LaLuO3 (lanthanum lutetium oxide) in P3m1, trigonal, +0.75% uniaxial strain along [11-20] by GW (G₀W₀@PBE) (remark: doubtful: the k-points may have missed a band edge, or a crossing of bands) => computed band gap 4.67 eV; vs experiment: LaLuO3 (Pnma): optical gap = 5.6 eV (at an unstated temperature, on a single crystal)
cubic SnHfO3 by PBE+U => bulk modulus K 167 GPa
Fe5Co2PtNi2 in P4/mmm, tetragonal by EAM (force field) (remark: doubtful: it relaxed to a cell whose proportions differ from the given one's by over 8%) => min. optical phonon freq. at Γ (imag. as negative) 73.59 cm^-1
Ag3Pd3GaSb in R3m, rhombohedral by DFT-PBE => density of electronic states g(E) within roughly 0.2 eV on either side of the Fermi level 0.350 states/eV per atom
CoPd5Br2, two-dimensional crystal by WC => net spin moment 0.53 μ_B/atom
CeS in Fm-3m by DFT-PBEsol => ρ 6.517 g/cm3, mean nearest-neighbour (NN) spacing 2.799 angstrom, a-axis length 5.599 angstrom, ⟨dNN⟩ (S site, 6-fold coordination) 2.799 angstrom; vs experiment: density = 5.93 g/cm³ (cubic), a = 5.77 Å (NaCl type)
V3Cu3Sn2 in P-6m2, hexagonal by MACE-MPA-0 (machine-learned potential) => C44 41.46 GPa
InGa2AlAs4 in Pm by GW (G₀W₀@PBEsol) => computed minimum vertical band gap 1.163 eV
ordered PdTeSe0.5S0.5 in P3m1, trigonal, P3m1 order with 25% unlike pairs by DFT (LDA) => volume 20.2 Å³/atom
Al2NP in P3m1, trigonal, -2% biaxial strain in the (11-20) plane by DFT-PBE => min. optical phonon freq. at Γ (imag. as negative) 142.5 cm^-1
ordered Ga0.75Al0.25Sb in P3m1, trigonal by PET-OMAD-S (machine-learned potential) => E_form -0.12 eV/atom
GeS2 (germanium disulfide), two-dimensional crystal by LAK => hole effective mass (harmonic mean over directions) 0.756 m_e
NbZrCN in R3m, on the lattice of HfZrCN by revTPSS => density of electronic states g(E) within roughly 0.2 eV on either side of the Fermi level 0.355 states/eV per atom, mean carrier speed at the Fermi energy 6.252 10⁵ m/s
MnFePtAl in F-43m, cubic by MACE-MPA-0 (machine-learned potential) => volume 13.5 Å³/atom
ordered Al0.75In0.25As in P-43m, cubic, +0.5% uniaxial strain along [110] by PBE+D3 => volume 24.4 Å³/atom
ordered Ga0.5Al1.5O3 in R3, rhombohedral by PBEsol+D3 => computed band gap 4.78 eV; vs experiment: Ga0.5Al1.5O3 (alloy, R-3c): band gap = 7.88 eV (film, XPS energy-loss onset)